Formula & Symmetry & Case & Theory & Atomic volume [Å3/atom] & experiment \\
\hline
WNi3 & P63/mmc & - & optPBE-vdW & 12.1 & - \\
orthorhombic calcium metagermanate perovskite & - & uniaxial strain ε = +0.5% along [001] & r2SCAN+D3(BJ) & 10.3 & unstrained CaGeO3 (Pnma): volume 10.32 Å³/atom (diffraction) \\
monoclinic Sr₂PbSnO₆ & No. 14 & at p = 12 GPa & r2SCAN+rVV10 & 12.9 & - \\
Ga5P2As2Sb & Imm2 & - & PET-OMAD-S (machine-learned potential) & 22.7 & - \\
rhombohedral KNa₂BiBr₆ & No. 146 & biaxially strained by +1.6% in the (0001) plane & MACE-MPA-0 (machine-learned potential) & 36.1 & - \\
LaAgGa6 & P4/mmm & - & r2SCAN+SOC & 19.8 & - \\
tetragonal CsRbZn₂Bi₂ & No. 99 & - & HSE06 hybrid DFT & 35.3 & - \\
tetragonal NbNi₄ & No. 87 & - & DFT (PBEsol) & 11.6 & - \\